Computed values

We ran BEEF-vdW on orthorhombic Hf2 Ir3 Ru3 Sc3 Zr1 (Imm2) (-2.25% biaxial (010) strain at constant perpendicular cell length) and found that its electronic density of states near the Fermi level (within about 0.4 eV) is 0.322 states/eV per atom.
When a nanosheet of Ge2 Se1 Te1 (both in-plane lattice constants changed by -0.75%) is calculated with DFT-PBEsol, the ΔE vs. the undeformed cell is 1.252 meV/atom and the average in-plane stress (tensile positive) is -0.524 N/m.
We ran DFT-r2SCAN on rhombohedral Al1 Au6 (R-3) and found that its power reflection coefficient at 589 nm is 70.23 %, its imaginary refractive index (589 nm) is 3.411 and its imaginary refractive index (193 nm) is 1.512.
When monoclinic Cs1 Ga1 Se3 (Cc) is calculated with DFT-PBEsol, the ΔEf is -0.8 eV/atom.
When rhombohedral Ga2 Ge1 Mg1 O6 (R3) (cell parameters taken from MgGa2SnO6) is calculated with rSCAN, the reciprocal of the direction-averaged inverse hole effective mass is 1.972 m₀.
When LaV2O6 (C2/m) is calculated with DFT-PBEsol, the net magnetic moment μ is 0.1 μB/atom.
When hexagonal Ag1 Bi1 Ca1 (P-6m2) is calculated with GAM (remark: doubtful: it relaxed to a cell whose proportions differ from the given one's by over 8%), the cell volume per atom is 29 Å^3/atom.
We ran r2SCAN+D3(BJ) on tetragonal Al2 Au1 Cu1 Se4 (I-4) (external pressure of 2 GPa) and found that its calculated E_gap is 1.2 eV.
In experiments on N2 (Pa-3), the optical gap is 8.5 eV (film, 6 K, VUV absorption). We ran rev-vdW-DF2 on N (Immm) and found that its calculated E_gap is 6.9 eV.
We ran MS2 on trigonal Co2 Ni1 Si5 Ti1 (P3m1) and found that its electronic density of states near the Fermi level (within about 0.2 eV) is 0.389 states/eV per atom.
We ran DFT-r2SCAN on hexagonal As1 C2 Mn4 Ni1 (P-6m2) and found that its electronic density of states near the Fermi level (within about 0.2 eV) is 0.523 states/eV per atom, its spin polarisation near the Fermi level is -39.17 %, its polycrystalline shear modulus in the Voigt-Reuss-Hill approximation is 70.25 GPa, its VRH Young's modulus is 180.6 GPa, its elastic stiffness c11 is 258.4 GPa and its elastic stiffness c12 is 120.0 GPa.
When hexagonal O1 Sb3 Se3 (P63/m) is calculated with MS2 (remark: doubtful), the electronic density of states near the Fermi level (within about 0.4 eV) is 0.279 states/eV per atom.
When orthorhombic CaZrO3 (Pnma) (+2.4% biaxial strain in the (010) plane, other dimensions held) is calculated with DFT-r2SCAN (remark: doubtful: two programs disagree under PBEsol), the ΔE vs. the undeformed cell is 17.27 meV/atom.
When Fe3Ga (Fm-3m) is measured, the ordered moment is 2.18 μB (for Fe, 298 K, site D). When L12 Fe3Ga (Pm-3m) (moments aligned ↑↑↓) is calculated with DFT-PBEsol, the electronic density of states near the Fermi level (within about 0.2 eV) is 1.210 states/eV per atom, the avg. Fermi velocity vF is 1.852 10⁵ m/s, the spin polarisation near the Fermi level is 4.81 %, the largest atomic spin magnetic moment is 1.872 μ_B and the ΔE vs. the FM-start solution is 235.0 meV per Fe atom.
We ran DFT-r2SCAN on monoclinic Ag1 I4 Ni1 (C2) (+3% [010]/[100] shear strain) and found that its net magnetic moment μ is 0.0 μB/atom.
When monoclinic O2 Rb1 Ru1 (C2/c) (external pressure of 1.5 GPa) is calculated with DFT-r2SCAN, the largest atomic spin magnetic moment is 0.654 μ_B.
We ran DFT-r2SCAN on Ba2PtCuSb2 (P-6m2) (+1.5% biaxial strain in the (0001) plane) and found that its electronic density of states near the Fermi level (within about 0.2 eV) is 0.466 states/eV per atom, its ΔE vs. the undeformed cell is 6.122 meV/atom and its average in-plane stress (tensile positive) is 2.137 GPa.
We ran DFT-HSE06 on hexagonal Pt3 V1 (P63/mmc) (remark: doubtful: the run may have ended in a false, metastable or unconverged electronic or spin state) and found that its bulk elastic modulus is 213 GPa.
When rosiaite-type NiSb2O6 is calculated with DFT-PBEsol, the polycrystalline shear modulus in the Voigt-Reuss-Hill approximation is 68.57 GPa, the VRH Young's modulus is 178.1 GPa, the elastic stiffness c11 is 306.9 GPa, the elastic stiffness c12 is 148.6 GPa, the elastic stiffness c13 is 82.52 GPa and the elastic stiffness c33 is 171.8 GPa.
When tetragonal Ga1 Ni4 Sc5 (P4/mmm) is calculated with PET-OMat-S (machine-learned potential), the bulk elastic modulus is 99 GPa.
We ran r2SCAN+D3(BJ) on rhombohedral Ag1 Br6 Cu1 Ir1 (R3) (-1.2% isotropic strain within the (0001) plane) and found that its cell volume per atom is 25 Å^3/atom.
We ran r2SCAN+rVV10 on hexagonal NbSi2 and found that its electronic density of states near the Fermi level (within about 0.2 eV) is 0.351 states/eV per atom and its relative energy vs. the P6422 polymorph is 0.00 meV/atom.
We ran WC on trigonal Mo3 Nb4 Ru2 (P-3m1) and found that its electronic density of states near the Fermi level (within about 0.2 eV) is 0.675 states/eV per atom.
We ran DFT-HSE06 on K2NiF4-type Ca2GeO4 (I4/mmm) (+1.5% biaxial strain in the (100) plane) and found that its calculated smallest direct gap is 5.373 eV, its median optical transition energy is 11.44 eV, its ΔE vs. the undeformed cell is 4.845 meV/atom and its average in-plane stress (tensile positive) is 4.611 GPa.